GGA-PBE run on trigonal In₃PAs₂(112̄0) in No. 156, 8.5 Å thin film finished: calculated band gap = 1.02 eV; vs experiment: bulk In3PAs2 (alloy, F-43m): band gap = 0.7 eV (0 K, transmission edge and photoluminescence)
HSE06@PBE run on stishovite (SiO₂) finished: calculated band gap = 7.69 eV; vs experiment: optical gap = 8.75 eV (single crystal, 290 K, optical absorption threshold)
HSEsol run on orthorhombic AlB₂N₃(100) in No. 44, 8.2 Å thin film finished: calculated band gap = 3.73 eV
PW91 run on orthorhombic Sn₂SiGeO₈ in No. 47 finished: calculated band gap = 1.17 eV